Simulation summary

## RbKBiBO6C(0001) surface in R-3m, against: Si
r2SCAN+rVV10 results
ionization potential (semilocal DFT): 3.84 eV
E_vac − E_CBM (semilocal DFT): 0.06 eV

## CaNaCs2H5 in I4mm
r2SCAN+rVV10 results
shear elastic modulus: 12 GPa
E: 28 GPa

## Cu2Te3(113) surface in C2/m
rev-vdW-DF2 results
surface energy γ: 0.4 J m⁻²

## Ru2Co2Tb2CaSrSi4 in P222_1
r2SCAN meta-GGA results
mean atomic volume: 20 A^3/atom

## YCsO2 in P6_3/mmc
r2SCAN+rVV10 results
magnetic moment per atom: 0.0 μ_B/atom

## Ni5Ir2Al5Si3 in R3m
r2SCAN meta-GGA results
D_calc: 7.91 g/cm3
energy relative to competing phases: 54 meV atom⁻¹
E_coh: 5.27 eV atom⁻¹
N(E_F): 0.30 per eV per atom

## Sc3O4F in Cmc2_1, hydrogen interstitial (H_i)
the study of a defect (r2SCAN, against HSE06's band edges) results
energy of formation of the defect with the Fermi energy at the gap centre, in the growth limit that favours it: 0.75 eV

## Al3VO6 in C2
r2SCAN+U results
shear elastic modulus: 95 GPa
E: 245 GPa

## HgTe(100) surface in F-43m
r2SCAN+rVV10 results
surface energy γ: 0.2 J m⁻²

## HfCu2Rb2Te4 in P4_2/mcm
DD-r2SCANH with spin-orbit coupling results
energy by which the lowest direct gap exceeds the band gap with the DD-r2SCANH functional: 0.25 eV

## W2Tl6TeO18 in P321
an optimally tuned hybrid (PBE-based, with a spin-orbit correction) results
excess of the minimum direct energy gap over E_g as predicted by the optimally tuned hybrid: 0.00 eV

## Nb2BaO3 in Cmcm
r2SCAN meta-GGA results
magnetic moment per atom: 0.0 μ_B/atom

## Rb2TiSi3O9 in P63/m
r2SCAN meta-GGA results
mean atomic volume: 14 A^3/atom
experiment: volume = 13.65 Å³/atom (diffraction)

## orthorhombic InS
HSEsol results
theoretical minimum direct energy gap: 2.48 eV
D_calc: 5.18 g/cm3
energy relative to competing phases: -42 meV atom⁻¹
experiment: smallest direct gap = 2.44 eV (single crystal, 300 K, optical measurements), density = 5.18 g/cm³

## K5InC3N6 in P1
r2SCAN+rVV10 results
magnetic moment per atom: 0.0 μ_B/atom

## Nb4AlLaSr3SiO14 in P2_1
r2SCAN meta-GGA results
energy relative to competing phases: 26 meV atom⁻¹